Q: What does OFR2 give for monoclinic nickel diphosphide?
A: The calculated smallest direct band-gap energy Eg,dir is 0.40 eV.
Experiment gives it a band gap of 0.73 eV (optical absorption edge at room temperature).

Q: What does G₀W₀@r2SCAN give for caesium bismuth bromide (Cs₃Bi₂Br₉) (space group P3̄m1) (at the r2SCAN+rVV10 geometry)?
A: The calculated smallest direct band-gap energy Eg,dir is 4.12 eV.
When Cs3Bi2Br9 (P-3m1) is measured, the optical gap is 2.6 eV (trigonal layered perovskite derivative, powder, UV-vis diffuse reflectance).

Task: estimate the PBE0 result for ordered Ba₀.₅Sr₀.₅TiO₃ (space group Fm3̄m) (single point on the r2SCAN geometry).
Answer: calculated smallest direct band-gap energy Eg,dir 4.02 eV
Experimentally, Ba0.5Sr0.5TiO3 (alloy, Pm-3m) has a smallest direct gap of 3.96 eV (film, optical transmittance).

Q: What does G₀W₀@r2SCAN give for bixbyite yttrium sesquioxide (single point on the r2SCAN geometry)?
A: The calculated smallest direct band-gap energy Eg,dir is 6.23 eV.
In experiments on Y2O3 (Ia-3), the band gap is 5.6 eV (approximate).

Task: estimate the CAM-B3LYP result for AgBiP2Se6 (space group R-3) (on the r2SCAN+rVV10 structure).
Answer: calculated smallest direct band-gap energy Eg,dir 4.43 eV
As measured, it has a smallest direct gap of 1.67 eV (at 20 K, by thermoreflectance, on a thin flake).

Q: What does HSE06+D3 give for HgSO4 (space group Pmn21)?
A: The calculated smallest direct band-gap energy Eg,dir is 3.87 eV.

Task: estimate the G₀W₀@PBE result for α-strontium monoaluminate (single point on the r2SCAN geometry).
Answer: calculated smallest direct band-gap energy Eg,dir 7.09 eV
Experiment gives SrAl2O4 (P21) an optical gap of 6.5 eV (onset of fundamental absorption in VUV spectra).

Task: estimate the LAK result for magnesite (magnesium carbonate).
Answer: calculated smallest direct band-gap energy Eg,dir 6.50 eV